Crystal  Space group  System  Theory  Remark  Result  experiment
AuIn  P4/mmm  (110) facet, 13.4 Å film  PBE  -  work function Φ 4.30 eV  -
Ca3F8Mg  Pm-3m  -  PBE  -  atomic volume 13.1 A^3/atom  -
Ge5Si6Sn  P31m  -  r²SCAN  -  B_0 80 GPa  -
bronze-phase titanium(IV) oxide  -  (001) facet, 19.0 Å film  LDA  doubtful: it includes the strain energy of another functional's geometry  E_surf 0.80 J m⁻²  TiO2 (rutile, P42/mnm): mean surface energy 2.2 J/m² (calorimetry)
Hf2TiCN2  P3m1  neutral N vacancy (next to 6 Hf), 24-atom cell  r²SCAN  -  density of states N(E) averaged over approximately E_F ± 0.4 eV 0.310 states/eV per atom  -
laurionite-type BrHOPb  -  (100) facet, 7.3 Å film  HSE06  -  theoretical smallest valence-to-conduction band gap at the same k-point 4.230 eV  -
InGa3Al2P6  C2  -  PBEsol  -  formation energy per atom -0.42 eV atom⁻¹  -
ZrNb2  Fd-3m  Hf substituting for Zr, 12.5% Hf  PBEsol  -  density of states N(E) averaged over approximately E_F ± 0.4 eV 1.557 states/eV per atom  -
Zn2Al3  P-1  -  PBE  -  atomic volume 16.2 A^3/atom  -
rhombohedral boron nitride  -  2D form, 3 layers  TPSS  doubtful  VBM depth below vacuum 5.57 eV  -
AlGa2In3N6  P31m  (10-10) facet, 15.2 Å film  r²SCAN  -  VBM depth below vacuum 5.44 eV  -
ordered Cd0.5Hg0.5Te  P3m1  neutral Cd on the Te site (next to 1 Cd and 3 Hg), 36-atom cell  PBEsol  doubtful  total spin moment m_s of the cell 0.161 μ_B; largest local spin magnetic moment μ_spin 0.010 μ_B  -
ordered InSe0.75S0.25  Pmn21  2D form, 2 layers  PBE+D3(BJ)  -  average nearest-neighbour interatomic distance 2.615 Å; separation of the outermost nuclei along the surface normal 13.76 Å; average interlayer spacing 8.336 Å  -
ordered Sc0.5Al0.5N  R-3m  -  PBE  -  lattice parameter a 3.057 Å; lattice parameter c 14.82 Å; calculated density 4.149 g/cc; average nearest-neighbour interatomic distance 2.128 Å; average bond length from Sc to its 6 closest atoms 2.212 Å  -
Ba2O6SnZr  P4/mmm  neutral interstitial Zr, 30-atom cell, from the pure elements  PBEsol  -  energy of formation 4.26 eV  -
B4ScTa  Pmmm  neutral Sc vacancy, 24-atom cell  LDA  -  density of states N(E) averaged over approximately E_F ± 0.4 eV 0.174 states/eV per atom  -
chromic fluoride  R-3c  -  AM05  -  theoretical energy gap 0.85 eV  -
AlCo2Fe3  P4/mmm  (110) facet, 5.9 Å film  PBEsol  -  average nearest-neighbour interatomic distance 2.391 Å; z_max − z_min of the slab's atomic positions 4.288 Å; smallest interatomic separation 2.348 Å  -
marcasite-type RuTe2  Pnnm  (100) surface, 8.0 Å film  PBEsol  -  work function Φ 4.66 eV  -
PdCdO3  Cc  (010) surface, 14.2 Å film  PBEsol  -  E_surf 0.52 J m⁻²  -
diamond cubic elemental silicon  -  -  PBE  -  atomic volume 20.4 A^3/atom  volume 20.02 Å³/atom (298 K, diffraction)
AgCo2  I4/mmm  -  EAM (force field)  -  atomic volume 13.3 A^3/atom  -
rhombohedral Sb  R-3m  (11-20) surface, 10.9 Å film  PBE+D4  doubtful: it includes the strain energy of another functional's geometry  E_surf 0.64 J m⁻²  -
MnP-type molybdenum monoarsenide  Pnma  (110) facet, 8.9 Å film  PBE  -  average nearest-neighbour interatomic distance 2.485 Å; z_max − z_min of the slab's atomic positions 8.559 Å; smallest interatomic separation 2.403 Å  -